Computed values

With vdW-DF-cx, we obtain for jacobsite (manganese ferrite) a formation energy of -1.42 eV per atom. Measurements on MnFe2O4 (Fd-3m) find a formation enthalpy of -1229 kJ/mol (298 K).

With LAK, we obtain for SnSr2S3F2 (No. 62) a formation energy of -2.45 eV per atom.

Calculations on A15 trichromium silicide with PET-OMat (a learned potential that was trained on PBE), at its own relaxed structure and not DFT's yield a formation energy of -0.34 eV per atom. Experimentally, it has a formation enthalpy of -30 kcal/mol (298 K).

With B3LYP, we obtain for GdAl2 (Fd-3m) a formation energy of -0.58 eV per atom.

Calculations on TeCl4 (C2/c) with vdW-DF3-opt2 yield a formation energy of -0.78 eV per atom. Experiment gives TeCl4 (C2/c) a formation enthalpy of -323 kJ/mol (298 K).

Calculations on chalcopyrite silver aluminum selenide with r2SCAN0 yield a formation energy of -0.86 eV per atom.

With BEEF-vdW, we obtain for D022 Pt3V a formation energy of -0.43 eV per atom. In the lab, it shows a formation enthalpy of -110 kJ/mol (direct synthesis calorimetry at 1473 K).

With vdW-DF-cx, we obtain for TlSe-type thallium indium diselenide a formation energy of -0.51 eV per atom.

Calculations on PbAlO4B (No. 62) with r2SCAN+D4 yield a formation energy of -2.57 eV per atom.

With HSE06, corrected for spin-orbit coupling, we obtain for zircon-type ytterbium phosphate a formation energy of -3.02 eV per atom. As measured, YbPO4 (I41/amd) has a formation enthalpy of -1937 kJ/mol, or -3.346 eV/atom (powder, 298 K, oxide-melt drop solution calorimetry).

Calculations on NdB6 (Pm-3m) with RPBE yield a formation energy of -0.46 eV per atom. Measurements on NdB6 (Pm-3m) find a formation enthalpy of -327 kJ/mol (at 298 K).

With BEEF-vdW, we obtain for α-Bi2O3 (P21/c) a formation energy of -1.23 eV per atom. When it is measured, the formation enthalpy is -574 kJ/mol, or -1.19 eV/atom (monoclinic, 298 K).

Calculations on gamma-tin nitride with AM05 yield a formation energy of 0.15 eV per atom.

With LAK, we obtain for CuAl2-type NiZr2 a formation energy of -0.24 eV per atom. In experiments on NiZr2 (I4/mcm), the formation enthalpy is -93.61 kJ/mol (298 K, direct synthesis calorimetry).

Calculations on cesium tetrachlorocuprate (No. 62) with HSEsol yield a formation energy of -1.56 eV per atom.

Calculations on A15 PbNb3 with HSE06+D3 yield a formation energy of -0.06 eV per atom. In the lab, it shows a formation enthalpy of -41.6 kJ/mol (high-temperature direct synthesis calorimetry).

Calculations on TiCu2Rb2S4 (No. 132) with revTPSS yield a formation energy of -1.04 eV per atom.

With r2SCAN+rVV10, we obtain for C15 Co2Zr a formation energy of -0.22 eV per atom. In experiments on Co2Zr (Fd-3m), the formation enthalpy is -107 kJ/mol (298 K, direct synthesis calorimetry).

Calculations on AlLa (No. 63) with r2SCANh yield a formation energy of -0.50 eV per atom.

With r2SCAN+rVV10, corrected for spin-orbit coupling, we obtain for thallium tetrathiophosphate (No. 62) a formation energy of -0.46 eV per atom.

With PBE+D3, we obtain for rutile-type cobalt(II) fluoride (remark: D3 may have made this false) a formation energy of -1.70 eV per atom. In experiments on CoF2 (P42/mnm), the formation enthalpy is -159 kcal/mol (single crystal, 298 K).

With DFT (LDA), we obtain for FeBaF4 (No. 36) a formation energy of -3.01 eV per atom.

Calculations on CsSbSe2 (No. 14) with hybrid DFT (HSE06) yield a formation energy of -0.78 eV per atom.

With optB88-vdW, we obtain for cadmium chloride (No. 166) a formation energy of -1.31 eV per atom. As measured, it has a formation enthalpy of -391.5 kJ/mol (298 K).

With B3LYP, we obtain for AgInTe2 (I-42d) a formation energy of -0.47 eV per atom. In experiments on it, the formation enthalpy is -123 kJ/mol.

With DFT (r2SCAN), we obtain for pyrite-type silicon diphosphide a formation energy of -0.14 eV per atom.

With HSEsol, we obtain for magnesiochromite (magnesium chromite) a formation energy of -2.62 eV per atom. As measured, it has a formation enthalpy of -2.6322 eV/atom (298 K).

With rev-vdW-DF2, we obtain for Pb3Zr5 (No. 193) a formation energy of -0.28 eV per atom. Experimentally, it has a formation enthalpy of -404.8 kJ/mol, or -0.5244 eV/atom (high-temperature direct synthesis calorimetry).

With DFT (LDA), we obtain for In2Li2GeS6 (No. 9) a formation energy of -0.79 eV per atom.

Calculations on cesium tin(IV) iodide double perovskite with vdW-DF3-opt2 yield a formation energy of -0.94 eV per atom.

Calculations on calcite-type cadmium carbonate with r2SCANh yield a formation energy of -1.52 eV per atom. When it is measured, the formation enthalpy is -750.6 kJ/mol (otavite, 298 K).

With BLYP, we obtain for Nb3Se5Cl7 (No. 11) (remark: it relaxed far from the starting structure) a formation energy of -1.06 eV per atom.